## C6H3Cl3 (space group C2/c)
HSE06+D3 results
volume per atom: 15.3 A^3/atom

## TaMn2S6 (space group C2/m), spins ferromagnetic
rev-vdW-DF2 results
density of states within about 0.4 eV of the Fermi energy: 0.422 states/eV per atom
spin polarization ratio near the Fermi energy: -56.57 %
largest atomic spin magnetic moment: 2.507 μB

## orthorhombic La2S2Te (space group Immm)
r²SCAN results
volume per atom: 36.1 A^3/atom

## CrZr2NbN4 (space group I-4m2), spins ferromagnetic
OFR2 results
density of states within about 0.4 eV of the Fermi energy: 0.383 states/eV per atom
spin polarization ratio near the Fermi energy: 16.11 %
largest atomic spin magnetic moment: 2.886 μB

## tetragonal GdRu2Si2 (space group I4/mmm)
LDA+U results
net magnetization: 1.44 μB per atom
experiment: saturation moment per atom = 1.4 μB (ThCr2Si2-type tetragonal, forced ferromagnetic, single crystal, 5 K, magnetization)

## 8H-silicon carbide, -1.6% biaxial strain in the (11-20) plane
r²SCAN results
electron effective mass: 0.37 mₑ
experiment: unstrained SiC (alpha, wurtzite, P63mc): electron mass = 0.6 m_e (300 K)

## tetragonal Pb2ZnMoO6 (space group I4/m)
HSE06 results
theoretical energy gap: 2.51 eV

## orthorhombic Fe3PdPtNi7 (space group Pmmm)
HSE12s results
remark: doubtful: the cell isn't fully relaxed
net magnetization: 1.47 μB per atom

## stannite Cu2CdSiTe4 (space group I-42m), -2.4% biaxial strain in the (110) plane
HSE06 results
volume per atom: 27.4 A^3/atom

## orthorhombic WCu6Al5 (space group Cmmm)
HSE06 results
heat of formation: -0.06 eV atom⁻¹

## orthorhombic Sr2ZrSnO6 (space group Pmm2)
HSE06 results
remark: doubtful: it includes the strain energy of another functional's geometry
heat of formation: -2.82 eV atom⁻¹

## tetragonal Ti3Mo2Al (space group P4/mmm), at 12 GPa
r²SCAN results
volume per atom: 14.9 A^3/atom

## monoclinic ZrTi3Co2Ni2Ge4 (space group Pm)
HSE06 results
theoretical energy gap: 0.00 eV

## trigonal BiAs2Te3 (space group P-3m1), +1.2% shear strain between [1-100] and [0001]
sX-LDA results
theoretical energy gap: 0.00 eV

## rhombohedral AgCO3 (space group R-3c)
r²SCAN results
heat of formation: -0.93 eV atom⁻¹

## Sr2CoPd3Al4 (space group P-4m2)
PBEsol+SOC results
density of states within about 0.2 eV of the Fermi energy: 0.590 states/eV per atom
largest atomic spin magnetic moment: 0.466 μB
highest atom-resolved orbital moment m_L in absolute value: 0.027 μB

## Ge3Si6C (space group R3m), +1% biaxial strain in the (0001) plane
r²SCAN results
density of states within about 0.2 eV of the Fermi energy: 0.043 states/eV per atom
strain energy per atom: 2.476 meV/atom
mean in-plane normal stress in the tension-positive convention: 2.110 GPa

## orthorhombic BaCa3S4 (space group Cmmm), Imma order
HSE06 results
heat of formation: -2.24 eV atom⁻¹

## cubic Hf3AuN (space group Pm-3m)
PET-OMat-S (machine-learned potential) results
remark: without LO-TO splitting
maximum zone-center phonon frequency (no LO-TO splitting): 570 cm^-1

## cubic CuFe2Si (space group Fm-3m)
MACE-MPA-0 (machine-learned potential) results
longitudinal sound speed in the polycrystalline material: 5.687 km s⁻¹
v_t (polycrystal): 2.419 km s⁻¹
Θ_D (elastic): 364.8 K

## cubic TaCo2 (space group Fd-3m), spins ferromagnetic
OFR2 results
density of states within about 0.2 eV of the Fermi energy: 1.303 states/eV per atom
spin polarization ratio near the Fermi energy: -22.97 %
largest atomic spin magnetic moment: 0.349 μB

## monoclinic CrFe2S4 (space group Cm)
MACE-MPA-0 (machine-learned potential) results
compression modulus: 66 GPa

## monoclinic La4SeS3O4 (space group Cm)
PET-MAD-S 1.6 (machine-learned potential) results
volume per atom: 19.8 A^3/atom

## orthorhombic Pd3Cu3Sn2 (space group Pmmm)
r²SCAN results
heat of formation: -0.26 eV atom⁻¹